Benchmark for half-Heusler ZrIrSb

Lattice thermal conductivity at 300 K
- expt.: 9.5 W/(m K) (thermal conductivity, polycrystal, 97% dense, 300 K, laser flash)
- calculated, r2SCAN: 19.29 W/(m K)
- calculated, PBEsol: 19.82 W/(m K)
- calculated, PET-OMAD-S (machine-learned potential): 14.99 W/(m K)
- calculated, Boltzmann equation in r2SCAN: 19.48 W/(m K)